Calculated properties

Crystal & Symmetry & Case & Method & Remark & Result & expt. \\
\hline
ordered Al$_{0.75}$In$_{0.25}$O & Amm2, #38 & - & SevenNet-l3i5 (machine-learned potential) & - & highest zone-centre vibration of the computed cell 640.7 cm⁻¹ & - \\
InGa$_2$P$_2$Sb & Imm2, #44 & - & PET-OMAD-S (machine-learned potential) & - & bulk modulus 63 GPa & - \\
CoPt & Pmma, #51 & - & HISS & not the ground state & net magnetic moment 0.00 μB/atom & CoPt (P4/mmm): net moment = 1.2 μB/atom \\
Cu$_2$SnSiO$_6$ & Pmm2, #25 & - & HSEsol & not the ground state & net magnetic moment 0.20 μB/atom & - \\
RbBrF & I4/mmm, #139 & - & hybrid DFT (HSE06) & - & calculated band gap 3.66 eV & - \\
Mg$_3$Zr$_2$ & R-3m, #166 & under biaxial strain of +1% in the (0001) plane & LDA (VWN) & - & density of states within about 0.2 eV of the Fermi level 0.767 states/eV per atom & - \\
Ga$_4$N$_2$PAs & P-42m, #111 & - & DFT (r2SCAN) & - & density 5.377 g/cm³; mean distance to the nearest neighbour 2.121 Å; lattice constant a 5.044 Å; lattice constant c 5.011 Å; mean distance from the Ga site to its 4 nearest neighbours 2.188 Å & - \\
LaAgSSe & R-3m, #166 & - & DFT-PBEsol & doubtful: the cell is unstable against strain in DFT & elastic constant C11 95.56 GPa; elastic constant C12 53.65 GPa; elastic constant C13 48.86 GPa; elastic constant C33 86.63 GPa; elastic constant C44 -27.86 GPa & - \\